DFT results

| Formula | Space group | Method | Volume [Å3/atom] | experiment |
|---|---|---|---|---|
| C14H17FN2O2S | P21 | r2SCAN+rVV10 | 9 | - |
| Cu<sub>2</sub>HfGa | Fm-3m | r2SCAN meta-GGA | 14 | - |
| TlHgBr<sub>3</sub> | P2<sub>1</sub>/m | r2SCAN+rVV10 | 33 | - |
| BaTi<sub>2</sub>As<sub>2</sub> | I4/mmm | r2SCAN meta-GGA | 24 | - |
| AgSbO<sub>3</sub> | C2/m | r2SCAN meta-GGA | 14 | AgSbO3 (Fd-3m): volume 13.44 Å³/atom (298 K, diffraction) |
| K3TaPo2Se2 | Fmm2 | r2SCAN+rVV10 | 36 | - |
| MnFe<sub>14</sub>Si | Cmmm | r2SCAN meta-GGA | 12 | - |
| V<sub>2</sub>Mo<sub>3</sub>Cr | Cmmm | r2SCAN meta-GGA | 14 | - |
| KCu<sub>3</sub>P<sub>3</sub>O<sub>8</sub>F<sub>6</sub> | C2/c | r2SCAN+U | 13 | volume 12.78 Å³/atom (120 K, diffraction) |
| hcp Rh | P63/mmc | r2SCAN meta-GGA | 14 | Rh (Fm-3m): volume 13.75 Å³/atom (diffraction) |
| Cs<sub>4</sub>P<sub>2</sub>Se<sub>9</sub> | C2/c | r2SCAN+rVV10 | 35 | - |
| braunite (Mn<sub>7</sub>SiO<sub>12</sub>) | - | r2SCAN+U | 11 | volume 10.19 Å³/atom (diffraction) |
| Cs2AgSb | Cmcm | r2SCAN+rVV10 | 41 | - |
| C<sub>12</sub>H<sub>12</sub>Br<sub>2</sub>CdN<sub>2</sub>O<sub>2</sub> | P-1 | r2SCAN+rVV10 | 10 | volume 10.56 Å³/atom (296 K, diffraction) |
| C<sub>3</sub>H<sub>7</sub>NO<sub>7</sub>Zn | P2<sub>1</sub>2<sub>1</sub>2<sub>1</sub> | r2SCAN+rVV10 | 10 | volume 10.19 Å³/atom (293 K, diffraction) |
| Ca<sub>2</sub>TiPt<sub>7</sub>P<sub>3</sub> | I-4m2 | r2SCAN meta-GGA | 17 | - |
| BaSrSb | F-43m | r2SCAN+rVV10 | 43 | - |
| NiCu3 | P4/mmm | r2SCAN meta-GGA | 11 | - |
| Sr<sub>2</sub>Ag<sub>2</sub>Sn<sub>3</sub> | C2/m | r2SCAN meta-GGA | 27 | - |
| BaCaSi | P4/nmm | r2SCAN meta-GGA | 34 | - |
| GaICl<sub>6</sub> | P2<sub>1</sub> | r2SCAN+rVV10 | 28 | - |
| SrAuSn<sub>3</sub> | Cmmm | r2SCAN meta-GGA | 28 | - |
| LaCuZn | C2/m | r2SCAN meta-GGA | 21 | - |
| TlCrP<sub>2</sub>Se<sub>7</sub> | C2 | r2SCAN+rVV10 | 27 | - |